Computed values

r2SCAN+rVV10 gives orthorhombic ordered Mg0.5Hg0.5Te in Pmc2_1 a volume of 34.1 Å³/atom.
r2SCAN predicts that the (10-10) trigonal Ta7N9 surface in P321 has a surface energy of 2.13 J/m2.
r2SCAN gives the (010) surface of Fe2O3 in Pbcn a surface energy of 1.08 J/m2. Experiment gives Fe2O3 (R-3c) a mean surface energy of 1.357 J/m².
optB86b-vdW gives Ge2TeSe in Pmc21 a volume of 25.7 Å³/atom.
PET-MAD, by classical dynamics gives hexagonal ZnSrSi in P6_3/mmc (temperature: 1600) a mean linear thermal expansion from 300 K to 1600 K in dynamics under a universal potential of 16.8 10⁻⁶/K.
r2SCAN gives orthorhombic IrLaCsSi4 in Cmcm a volume of 23.2 Å³/atom.
r2SCAN predicts that trigonal Mo7Na5Si4N18 in P3m1 (remark: the magnetic order is undecided) has a largest atomic moment of 0.22 μB, a magnetisation of 0.04 T, a size of the spin polarisation at Fermi level of 27 % and a lead of parallel spins over the best other order of 0.0 meV per magnetic atom.
G0W0 with spin-orbit coupling predicts that triclinic Si15As16P2S15 in P1 has a calculated band gap of 0.92 eV.
r2SCAN gives the (10-1) triclinic Al13AgNa2Te20 surface in P1 a surface energy of 0.19 J/m2.
r2SCAN gives Pd6Ga2Al5 in R-3m a calculated band gap of 0.00 eV.
r2SCAN gives the (10-1) monoclinic Nb3BiAgNa11O16 surface in Cm (remark: may be polar) a surface energy of 0.90 J/m2.
r2SCAN gives rhombohedral Cd2Hf3N2 in R-3m a shear modulus of 70 GPa and a Young's modulus of 179 GPa.
HSE06 predicts that rhombohedral sodium metagallate in R-3m has a calculated least direct gap of 5.33 eV and a calculated band gap with spin-orbit coupling of 5.12 eV.
r2SCAN predicts that the (001) triclinic Ti9O2N8 surface in P-1 has a surface energy of 1.70 J/m2.
r2SCAN+rVV10 gives Zr2Si in I4/mcm a volume of 19.3 Å³/atom. As measured, it has a volume of 19.39 Å³/atom (diffraction).
r2SCAN predicts that the (013) orthorhombic ordered CuI0.5Br1.5 surface in Imm2 has a surface energy of 0.07 J/m2.
LDA predicts that Ga2Zr7N7 in P4/nmm has a bulk modulus of 202 GPa.
r2SCAN+U predicts that monoclinic Fe2Ra2GeO7 in P2_1 has a bulk modulus of 82 GPa.
r2SCAN predicts that the (010) orthorhombic Ag2Pt surface in Cmcm (slab: large) has an adsorption energy of O by r2SCAN of 1.66 eV, an adsorption energy of OH by r2SCAN of 0.87 eV and an adsorption energy of O less that of OH by r2SCAN of 0.79 eV.
PBEsol gives cubic CdCuSb in F-43m a formation energy of -0.01 eV/atom.
r2SCAN gives the (11-2) monoclinic AlRuFe2Sc2 surface in C2/m a work function of 3.77 eV.
r2SCAN gives orthorhombic RhAc in Pnma an elongation of the equilibrium shape of 1.08, a flatness of the equilibrium shape of 1.08, a share of the equilibrium shape on its main form of face of 35 %, a mean surface energy of the equilibrium shape of 0.86 J/m², a formation energy of a 5 nm particle of -0.491 eV per atom and a sphericity of the equilibrium shape of 0.92.
r2SCAN gives pyrochlore Ta2Sn2O7 a formation energy of -2.36 eV/atom.
r2SCAN gives tetragonal TiBa4O6 in I4/mmm a volume of 17.5 Å³/atom.
r2SCAN predicts that the (0001) rhombohedral Hg3Na16Te8 surface in R-3m has a surface energy of 0.19 J/m2.
DD-RSH-CAM predicts that cubic lithium aluminium oxide in Fd-3m has a calculated band gap of 10.46 eV.
r2SCAN gives monoclinic GaInZn5O8 in P2/m a volume of 11.8 Å³/atom.
r2SCAN+rVV10 predicts that PbFCl-type dysprosium oxide chloride has a hole self-trapping energy of 0.54 eV, a depth of the self-trapped hole's level of 1.44 eV and a hole hopping barrier of 0.05 eV.
HSE06 predicts that orthorhombic AcRbSiO4 in Pnma has a calculated band gap of 6.44 eV.
r2SCAN+rVV10 predicts that SnGeP4N8 in Pc has a density of 4.10 g/cm³, an energy above competing phases of 1 meV/atom and a cohesive energy of 4.77 eV/atom.
a search for hops corrected in HSE06 (with a learned potential, which alone relaxed some or all structures) gives cubic Cu3CaO4 in Pm-3n (ion: O, by: vacancy, directions: 3) (remark: here with no correction for the supercell's size) a migration barrier for O by vacancies in all three directions, by HSE06 of 0.46 eV.
r2SCAN+rVV10 gives YGaF6 in R-3 a magnetic moment of 0.00 μB/atom.